* Sr₃CaSb₂S [Immm]: r2SCAN+rVV10 C11 92.8 GPa, C12 6.1 GPa, C13 18.1 GPa, C22 101 GPa, C23 10.9 GPa, C33 92.0 GPa
* Ti₄CuSi₄ [C2/m]: DFT (r2SCAN) C44 127 GPa, C55 90.0 GPa, C66 94.1 GPa, C15 0.5 GPa, C25 -4.5 GPa, C35 8.0 GPa
* CaRu₂CP [Cmcm]: DFT (r2SCAN) C11 216 GPa, C12 140 GPa, C13 119 GPa, C22 364 GPa, C23 113 GPa, C33 308 GPa
* cubic Cs₂AgBiCl₆: r2SCAN+rVV10 C11 54.2 GPa, C12 20.2 GPa, C44 9.2 GPa; vs expt.: C11 = 42.8 GPa (single crystal, 293 K, Brillouin light scattering), C12 = 21.2 GPa (single crystal, 293 K, Brillouin light scattering), C44 = 8.55 GPa (single crystal, 293 K, Brillouin light scattering)
* C₈H₁₀CuNS [R3]: r2SCAN+rVV10 C15 1.1 GPa
* Cd2Ru(CN)6 [P-31m]: DFT (r2SCAN) C11 82.5 GPa, C12 48.5 GPa, C13 57.8 GPa, C33 91.6 GPa, C44 34.9 GPa, C15 -7.0 GPa
* Sc₈GeP₃Se₄ [R3̄m]: DFT (r2SCAN) C11 171 GPa, C12 46.0 GPa, C13 56.6 GPa, C33 155 GPa, C44 72.7 GPa, C14 -16.7 GPa
* V₆AuAl₅ [Immm]: DFT (r2SCAN) C44 149 GPa, C55 114 GPa, C66 87.2 GPa